DFT results

Crystal	Space group	Theory	ΔHf [eV per atom]	experimental value
LuThAsTe2	Cmcm	r2SCAN	-1.5	-
CaAl2Si2	P-3m1	r2SCAN+rVV10	-0.4	-
Ca2Pd6BH	Fm-3m	r2SCAN	-0.6	-
ZrPdBi	F-43m	r2SCAN+rVV10	-0.5	-
BaCdI4	C2/c	HSE06+D3	-1.4	-
KPtGe2As	I4mm	r2SCAN+rVV10	-0.4	-
α-lithium boron nitride	-	r2SCAN+rVV10	-1.0	formation enthalpy = -0.9233 eV/atom (high-temperature oxide melt drop solution calorimetry)
Li2LaGaSe4	I-42m	r2SCAN+rVV10	-1.5	-